| Compound | Symmetry | System | Theory | Remark | Result | lab value |
|---|---|---|---|---|---|---|
| rock-salt GeTe | Fm-3m | at 4 GPa | PBEsol | - | atomic volume 24.2 Å3/atom | GeTe (Fm-3m) at ambient pressure: volume 27.27 Å³/atom (diffraction) |
| disodium metasilicate | Cmc2_1 | (010) biaxial strain, ε = -1.2% | revPBE | - | electron band mass 0.48 m_e | - |
| Pd4HfSi (palladium hafnium silicide) | Pmmn | - | PBE | - | density of states N(E) averaged over approximately EF ± 0.4 eV 0.447 states/eV per atom | - |
| gallium monotelluride | - | 2D form, +1% in-plane biaxial strain | PBEsol | - | reciprocal of the direction-averaged inverse hole effective mass 0.321 m_e; strain energy Es 1.121 meV/atom; average in-plane stress (tensile positive) 0.542 N/m | - |
| Ba2ZrPbO6 (barium zirconium lead oxide) | P4/mmm | at the lattice parameters of Ba2TiPbO6 | PBEsol | - | mean NN distance 2.228 Å; average nearest-neighbor distance at the 6-coordinate Zr site 2.057 Å | - |
| barium hydride bromide | P4/nmm | - | PBE | without LO-TO splitting | highest optical phonon frequency at Γ 825 1/cm | - |
| PbZrO2Se | P4/mmm | - | PBE | - | electron band mass 0.14 m_e | - |
| Ca4Co4Si3 (calcium cobalt silicide) | C2/c | - | PBE | - | largest single-site spin moment (m_max) 0.000 Bohr magnetons | - |
| wurtzite indium monoarsenide | P6_3mc | - | PBEsol | - | atomic volume 28.2 Å3/atom | InAs (F-43m): volume 27.79 Å³/atom (diffraction) |
| rock-salt InN | Fm-3m | +1.6% uniaxial strain along [001] | PBE | - | strain energy Es 1.624 meV/atom; uniaxial stress σ (positive in tension) 2.662 GPa | - |
| TiSnS4 (titanium tin sulfide) | P-3m1 | +1.6% biaxial strain in (0001), no Poisson relaxation | LDA | - | strain energy Es 5.778 meV/atom; mean biaxial stress (tension positive) 2.879 GPa | - |
| titanium monosilicide | Cmmm | uniaxial [100] strain of +2% | PBE | - | lowest zone-center optical phonon frequency (negative if imaginary) 148.7 1/cm | - |